tetragonal Cd₅S₂Se₂Te (space group I4̄m2, tetragonal) / DFT-PBEsol / lowest optical phonon frequency at Γ (imaginary shown as negative): 29.28 1/cm
trigonal Ge₃Sn (space group P3̄m1, trigonal), -1.6% biaxial strain in the (0001) plane / DFT-PBEsol / cell length a: 4.095 Å / cell length c: 13.76 Å / calculated density: 5.596 g/cm3 / average nearest-neighbour interatomic distance: 2.489 Å / shortest center-to-vertex distance in the Sn coordination polyhedron: 2.570 Å / longest Sn bond length in the first coordination shell: 2.800 Å
TiBiFe2O6 (space group R3) / PW91 / net magnetic moment μ: 0.01 μ_B/atom
hexagonal AsCl₂GeK (space group P6̄m2, hexagonal) / DFT-PBE / volume per atom: 30.3 Å^3/atom
monoclinic O₁₀P₄SbTa (space group Pc, monoclinic), -1.5% biaxial strain in the (010) plane / DFT-PBE / strain energy: 1.147 meV atom⁻¹ / avg. in-plane stress (+ = tension): -0.756 GPa
In4Sb3P (space group P-43m) / DFT (LDA) (remark: without LO-TO splitting) / maximum zone-center phonon frequency (no LO-TO splitting): 283 1/cm
Ga5AlN4As2 (space group P3m1) / DFT-PBEsol / formation enthalpy: -0.27 eV per atom
orthorhombic O₆Pb₂ScTa (space group Amm2, orthorhombic) / SevenNet-l3i5 (machine-learned potential) (remark: without LO-TO splitting) / maximum zone-center phonon frequency (no LO-TO splitting): 709 1/cm; vs experiment: O6Pb2ScTa (Fm-3m): highest zone-centre phonon 823 cm⁻¹ (single crystal, Raman scattering)
hexagonal HfN₆Zr₅ (space group P6̄m2, hexagonal), +1% biaxial strain in the (10-10) plane / DFT-PBEsol / computed energy band gap: 0.00 eV
tetragonal AsCu₈Sb₃ (space group P4mm, tetragonal) / SevenNet-l3i5 (machine-learned potential) / bulk modulus: 90 GPa
InAl3O6 (space group R3), +2% biaxial strain in the (0001) plane / DFT-PBEsol / low-frequency dielectric constant: 12.8
W2CoZn2O8 (space group C2/c) / PBE+U / net magnetic moment μ: 0.08 μ_B/atom
tetragonal OTeZr (space group I4̄m2, tetragonal) / DFT-PBEsol / formation enthalpy: -1.16 eV per atom
half-Heusler FeSbV / DFT-r2SCAN / formation enthalpy: -0.13 eV per atom
orthorhombic BaO₆SnZr₂ (space group Pmm2, orthorhombic) / MACE-MPA-0 (machine-learned potential) (remark: without LO-TO splitting) / maximum zone-center phonon frequency (no LO-TO splitting): 669 1/cm
hexagonal Ir₆MoSi₆ (space group P6/mmm, hexagonal) / DFT-r2SCAN (remark: doubtful) / volume per atom: 14.5 Å^3/atom
rutile SnO2 (space group P42/mnm), +3% biaxial strain in the (001) plane / PET-OMat-S (machine-learned potential) / lowest optical phonon frequency at Γ (imaginary shown as negative): 139.7 1/cm
tetragonal CaO₆Ru₂Sr (space group I4̄2m, tetragonal) / DFT-PBEsol (remark: doubtful: it includes the strain energy of another functional's geometry) / formation enthalpy: -1.99 eV per atom
orthorhombic Pt₂SiTa (space group Pmc2₁, orthorhombic) / DFT-PBE / cell length a: 4.502 Å / b: 5.055 Å / cell length c: 5.607 Å / calculated density: 15.60 g/cm3 / average nearest-neighbour interatomic distance: 2.531 Å / shortest center-to-vertex distance in the Pt coordination polyhedron: 2.458 Å
TaNiAl2 (space group I4/mmm), at 6 GPa / DFT-PBE / mean density of states in a window of roughly ±0.2 eV centred on E_F: 0.761 states/eV per atom / Fermi velocity averaged over the Fermi surface: 2.805 10⁵ m/s
hexagonal Co₃Ge₂ (space group P6̄m2, hexagonal) / PET-OMat-S (machine-learned potential) / volume per atom: 13.0 Å^3/atom
trigonal MoSSe₃W (space group P3m1, trigonal) / DFT (LDA) / computed energy band gap: 0.67 eV
Ru2Cl3Br3 (space group Amm2), +2.4% biaxial strain in the (001) plane / BLYP / mean density of states in a window of roughly ±0.2 eV centred on E_F: 0.816 states/eV per atom
Ga2AlP2As (space group I-4m2) / MACE-MPA-0 (machine-learned potential) / formation enthalpy: -0.47 eV per atom